Task: estimate the SevenNet-l3i5 (machine-learned potential) result for tetragonal TaWO4 (P-421m) (remark: doubtful: it relaxed to a cell whose proportions differ from the given one's by over 8%).
Answer: elastic constant C44 55.46 GPa, highest zone-centre vibration of the computed cell 774.5 cm⁻¹, Poisson's ratio (Hill average) 0.348, longitudinal speed of sound in a polycrystal 5.717 km/s, transverse speed of sound in a polycrystal 2.763 km/s and elastic Debye temperature 397.1 K

Task: estimate the DFT (PBE) result for rhombohedral TiTaC2 (R-3m).
Answer: density of states within about 0.2 eV of the Fermi level 0.296 states/eV per atom and mean Fermi velocity 6.791 10⁵ m/s

Task: estimate the r2SCAN meta-GGA result for a 2D form of ordered GeS0.5Se0.5.
Answer: ionization energy 4.49 eV

Q: What does r2SCAN+D3(BJ) give for a neutral F vacancy defect in cubic strontium difluoride (Fm-3m) (supercell size: 24 atoms)?
A: The theoretical widest gap near the Fermi level is 5.785 eV and the theoretical gap between filled and empty levels is 0.849 eV.

Q: What does DFT (PBEsol) give for a Cd-on-Sb substitution in rhombohedral GST-124 (R-3m) (substitution level 1/8)?
A: The substitution energy is -0.26 eV.

Q: What does DFT (PBE) give for the (010) surface of Nb2WCN2 (Amm2) (8.9 Å film)?
A: The density of states within about 0.2 eV of the Fermi level is 0.506 states/eV per atom.

Task: estimate the DFT (PBE) result for the (100) surface of tetragonal Mo2Ga5 (P4/mbm) (9.1 Å thin film).
Answer: work function 4.41 eV

Q: What does PBE+D3 give for the (001) surface of orthorhombic K3Cl2Br (Immm) (13.8 Å thin film)?
A: The ionization energy is 5.64 eV.

Task: estimate the DFT-LDA result for the (111) surface of vacancy-ordered double perovskite Cs2SnCl6 (Fm-3m) (18.6 Å film).
Answer: surface energy 0.15 J/m²

Task: estimate the PET-OMAD-S (machine-learned potential) result for rhombohedral Al2NP (R3m).
Answer: formation energy -0.69 eV per atom

Task: estimate the SevenNet-0 (machine-learned potential) result for a neutral Ge vacancy (site 1 of 6) in SnSi5Ge6 (P3m1) (36-atom cell, from the pure elements).
Answer: formation energy 1.77 eV

Task: estimate the CHGNet 0.3.0 (machine-learned potential) result for the (001) surface of monoclinic Ca2VN3 (C2/c) (11.5 Å thin film).
Answer: surface energy 0.57 J/m²

Task: estimate the DFT (PBE) result for P substituting for Si (next to 1 Si and 3 Sn) in SnSi2 (P-3m1) (1 in 16).
Answer: lattice constant a 4.160 Å, lattice constant c 10.07 Å, mean distance from the doped site to its 4 nearest neighbours 2.542 Å and change in volume per atom -0.402 %

Task: estimate the HSE06 hybrid DFT result for the (001) surface of low cristobalite (silicon dioxide) (8.8 Å thin film).
Answer: theoretical smallest direct gap 5.419 eV
Experiment gives bulk SiO2 (P42/mnm) an optical gap of 8.75 eV (single crystal, 290 K, optical absorption threshold).

Q: What does LAK give for the (100) surface of orthorhombic LiC (Immm) (10.9 Å thin film)?
A: The electron affinity is 2.48 eV.

Q: What does DFT (PBEsol) give for rock salt zirconium mononitride (Fm-3m)?
A: The volume is 11.7 Å³ per atom.
Experimentally, it has a volume of 11.99 Å³/atom (diffraction).